DFT results

Calculations on the (121) surface of Na2ZnNiO4 (P2/c) with r2SCAN meta-GGA yield an E_ads of intact H2O with the calculation's own functional of -0.84 eV.

Calculations on FeMnSr3O6 (No. 63) with r²SCAN+U yield a density of 5.18 g/cm³ and an energy above the convex hull of competing phases of 14 meV atom⁻¹.

With HSE06 hybrid DFT, we obtain for Ta2Zn2NaF15 (No. 167) a calculated direct band gap of 6.35 eV and a calculated band gap in the presence of spin-orbit coupling of 6.20 eV.

Calculations on Cr2AlN3 (No. 164) with r²SCAN+rVV10 yield a density of 5.55 g/cm³, an energy above the convex hull of competing phases of 55 meV atom⁻¹ and an E_coh of 5.40 eV/atom.

With r2SCAN meta-GGA, we obtain for Pt4Ir2OsNi2Co (No. 123) an atomic volume of 13.7 A^3/atom.

With r2SCAN meta-GGA, we obtain for Hf2Ta6C7 (P4332) an atomic volume of 12.2 A^3/atom.

Calculations on ScCaNaSe3 (No. 12) with HSE06 hybrid DFT yield an atomic volume of 23.8 A^3/atom.

With the study of doping limits (r²SCAN+rVV10, against HSE06's band edges), we obtain for AcTe2 (No. 14) an E_F − E_V at the p-type doping limit of -0.64 eV and an n-type Fermi-level pinning position below the conduction band edge of -0.11 eV.

With r²SCAN+U, we obtain for perovskite NiGdO3 (No. 62) (remark: the magnetic order is undecided) a total magnetic moment per atom of 1.60 μB/atom. Measurements on NiGdO3 (Pnma) find a saturation moment per atom of 1.5 μB (powder, in a saturating field, 2 K, magnetization to 14 T).

Calculations on a (001)-oriented IrBaGe3 surface (No. 107) with learned potential, on a structure that it relaxed and DFT didn't yield a CO adsorption energy from a machine learning potential (structure relaxed with that potential, not DFT) of -2.11 eV.

With HSE06, as a correction to r²SCAN+rVV10, we obtain for a (001)-oriented Cd2Zn2S4HBr surface (No. 11) a HSE06 ionization potential of the most stable surface of 7.36 eV and a depth of the HSE06 conduction band minimum below the vacuum level of 4.50 eV.

With r²SCANh, we obtain for Sn3BaO4 (No. 190) a total magnetic moment per atom of 0.00 μB/atom.

With r²SCAN+rVV10, we obtain for Cu8Ba8KP8 (No. 164) an atomic volume of 24.6 A^3/atom.

With r2SCAN meta-GGA, we obtain for Y6Cu16Zn7 (Fm-3m) a total magnetic moment per atom of 0.00 μB/atom.

With r2SCAN meta-GGA, we obtain for a (111)-oriented ScBiO3 surface (No. 15) an ionization energy of 5.51 eV.

With r2SCAN meta-GGA, we obtain for a (211)-oriented AlBe4Ir surface (No. 216) (remark: may be polar) a specific surface energy of 2.62 J/m2.

With r²SCAN+rVV10, we obtain for TcTiZr3HfSe12 (No. 1) an atomic volume of 24.4 A^3/atom.

With DFT (PBEsol), we obtain for antiperovskite SnLa3N an atomic volume of 25.6 A^3/atom.

With HSE06 hybrid DFT, we obtain for HgCu2GeTe2S2 (No. 42) a calculated bandgap of 0.46 eV.

Calculations on HfYN2 (No. 166) with r2SCAN meta-GGA yield a density of 9.52 g/cm³, an energy above the convex hull of competing phases of -17 meV atom⁻¹, an E_coh of 6.99 eV/atom and a density of states at the Fermi level of 0.21 per eV per atom.

Calculations on the (10-2) surface of Pt2SnSi (P21/m) with DFT (PBEsol) yield a WF of 4.75 eV.

Calculations on the H interstitial in hexagonal NiMg2 with r2SCAN meta-GGA yield a H binding energy (one added atom) of 0.38 eV, a relaxation volume of one H interstitial of 4.6 Å3 and a change in total magnetization of the cell upon insertion of one H atom of 0.00 Bohr magnetons.

Calculations on NbBi3O7 (No. 20) with HSE06 hybrid DFT yield a ΔE_f of -1.66 eV/atom.

With r2SCAN meta-GGA, we obtain for HfY2S5 (No. 15) an atomic volume of 24.8 A^3/atom. As measured, HfY2S5 (Pnma) has a volume of 19.96 Å³/atom (diffraction).